{"compound": "hcp Fe", "space_group": "P6_3/mmc", "method": "GGA-PBEsol", "remark": "without LO-TO splitting", "highest-frequency Γ mode without LO–TO splitting [1/cm]": 341}
{"compound": "calcite-type VBO3", "space_group": "R-3c", "method": "GGA-PBEsol", "remark": "without LO-TO splitting", "highest-frequency Γ mode without LO–TO splitting [1/cm]": 1186}
{"compound": "Ba2ZnN2", "space_group": "I4/mmm", "method": "MACE-MPA-0 (machine-learned potential)", "remark": "without LO-TO splitting", "highest-frequency Γ mode without LO–TO splitting [1/cm]": 635}
{"compound": "Ag2ClBr", "space_group": "P4/nmm", "method": "GGA-PBE", "remark": "without LO-TO splitting", "highest-frequency Γ mode without LO–TO splitting [1/cm]": 173}
{"compound": "GeSi3", "space_group": "P3m1", "system": "+2% biaxial strain in the (10-10) plane", "method": "Tersoff (force field)", "remark": "without LO-TO splitting", "highest-frequency Γ mode without LO–TO splitting [1/cm]": 505, "experiment": "Si0.75Ge0.25 (diamond-type random alloy, Fd-3m): highest zone-centre phonon = 502 cm⁻¹ (film, 300 K, Raman scattering)"}
{"compound": "Bi2MgSnO6", "space_group": "P4/mmm", "method": "MACE-MPA-0 (machine-learned potential)", "remark": "without LO-TO splitting", "highest-frequency Γ mode without LO–TO splitting [1/cm]": 783}
{"compound": "ZrSi4C5", "space_group": "I-4", "method": "SevenNet-l3i5 (machine-learned potential)", "remark": "without LO-TO splitting", "highest-frequency Γ mode without LO–TO splitting [1/cm]": 764}
{"compound": "MoSeTe", "space_group": "R3m", "method": "r²SCAN+rVV10", "remark": "without LO-TO splitting", "highest-frequency Γ mode without LO–TO splitting [1/cm]": 321}
{"compound": "InB3N4", "space_group": "P-43m", "method": "vdW-DF2", "remark": "without LO-TO splitting", "highest-frequency Γ mode without LO–TO splitting [1/cm]": 943}
{"compound": "RuNiSi2", "space_group": "P21", "method": "LDA", "remark": "without LO-TO splitting", "highest-frequency Γ mode without LO–TO splitting [1/cm]": 446}
{"compound": "TiRu2Al", "space_group": "P4/mmm", "system": "+3% uniaxial strain along [001]", "method": "LDA", "remark": "without LO-TO splitting", "highest-frequency Γ mode without LO–TO splitting [1/cm]": 343}
{"compound": "fluorite-type PtSn2", "space_group": "Fm-3m", "system": "on the lattice of PtIn2", "method": "r²SCAN", "remark": "without LO-TO splitting", "highest-frequency Γ mode without LO–TO splitting [1/cm]": 154}
{"compound": "trigonal Te", "space_group": "P3_121", "method": "LAK", "remark": "doubtful: it relaxed to a cell whose proportions differ from the given one's by over 8%; without LO-TO splitting", "highest-frequency Γ mode without LO–TO splitting [1/cm]": 154, "experiment": "highest zone-centre phonon = 141.1 cm⁻¹ (hexagonal (trigonal) tellurium, Raman)"}
{"compound": "Bi2Te2Se", "space_group": "R-3m", "system": "-4.5% biaxial strain in the (0001) plane", "method": "SevenNet-0+D3(BJ) (machine-learned potential)", "remark": "without LO-TO splitting", "highest-frequency Γ mode without LO–TO splitting [1/cm]": 154, "experiment": "unstrained Bi2Te2Se (ordered tetradymite, quintuple layers Te-Bi-Se-Bi-Te, R-3m): highest zone-centre phonon = 154.6 cm⁻¹ (single crystal, 10 K, Raman scattering)"}
{"compound": "NiW3", "space_group": "Fm-3m", "method": "SevenNet-0 (machine-learned potential)", "remark": "without LO-TO splitting", "highest-frequency Γ mode without LO–TO splitting [1/cm]": 147}
{"compound": "Sn3Ge13", "space_group": "P3m1", "method": "GFN1-xTB (tight binding)", "remark": "without LO-TO splitting", "highest-frequency Γ mode without LO–TO splitting [1/cm]": 248}